Calculated properties

## NaBa4Sb3O12 (#229)
B3LYP results
cell volume per atom: 14.7 Å³/atom
lab value: volume 14.18 Å³/atom (298 K, diffraction)